{"compound": "rhombohedral InLiO2", "space_group": "R-3m, no. 166", "method": "GGA-PBEsol", "ε_s": 26.8}
{"compound": "trigonal SnHfS2Se2", "space_group": "P3m1, no. 156", "system": "(0001) plane strained biaxially by +1.5%", "method": "PBE+D3(BJ)", "remark": "doubtful", "ε_s": 25.6}
{"compound": "trigonal Cd2BaP2", "space_group": "P-3m1, no. 164", "system": "(0001) plane strained biaxially by +1.6%", "method": "GGA-PBE", "remark": "doubtful", "ε_s": 25.4}
{"compound": "orthorhombic HfSrO3", "space_group": "Imma, no. 74", "method": "GGA-PBEsol", "ε_s": 32.2, "measured": "HfSrO3 (Pnma): static permittivity 31 (ceramic, at 1 MHz)"}
{"compound": "rock-salt CaO", "space_group": "Fm-3m", "method": "PBEsol+D4", "ε_s": 15.3, "measured": "static permittivity 11.8 (NaCl type)"}
{"compound": "Cu2AlGaO4", "space_group": "P-3m1", "method": "GGA-PBE", "ε_s": 10.1}
{"compound": "rock-salt AgCl", "system": "+1.5% [001]/[110] shear strain", "method": "GGA-PBEsol", "ε_s": 12.2, "measured": "unstrained AgCl (Fm-3m): static permittivity 11.14 (low frequency (e.g. 60 Hz or 1 kHz))"}
{"compound": "tetragonal Al3SbAs2", "space_group": "I-4m2, no. 119", "method": "GGA-PBEsol", "remark": "doubtful", "ε_s": 12.5}
{"compound": "tetragonal In2ZnSe4", "space_group": "I-4, no. 82", "system": "(001) plane strained biaxially by +0.75%", "method": "GGA-PBEsol", "remark": "doubtful", "ε_s": 11.6}
{"compound": "rhombohedral Cu3TeS3Cl", "space_group": "R3m, no. 160", "system": "(0001) plane strained biaxially by +3%", "method": "GGA-PBEsol", "remark": "doubtful", "ε_s": 14.4}
{"compound": "trigonal Zn3HgS4", "space_group": "P3m1, no. 156", "method": "GGA-PBE", "remark": "doubtful", "ε_s": 11.9}
{"compound": "tetragonal Mg2SSe", "space_group": "P-4m2, no. 115", "system": "uniaxial strain ∥ [110]: -1%", "method": "GGA-PBEsol", "ε_s": 7.0}
{"compound": "cubic K2SiF6", "space_group": "Fm-3m, no. 225", "system": "(001) plane strained biaxially by +2%", "method": "GGA-PBE", "ε_s": 7.1}
{"compound": "SnZrO3", "space_group": "R3m", "system": "-1% biaxial strain in the (0001) plane", "method": "GGA-PBEsol", "ε_s": 25.5}
{"compound": "cubic PbSiO3", "space_group": "Pm-3m, no. 221", "system": "(111) plane strained biaxially by +0.8%", "method": "GGA-PBE", "remark": "doubtful", "ε_s": 215.3}
{"compound": "zinc-blende ZnS", "space_group": "F-43m", "system": "+0.8% uniaxial strain along [111]", "method": "GGA-PBEsol", "ε_s": 9.0, "measured": "unstrained ZnS (F-43m): static permittivity 8.9 (300 K, oscillator fit to infrared reflectivity)"}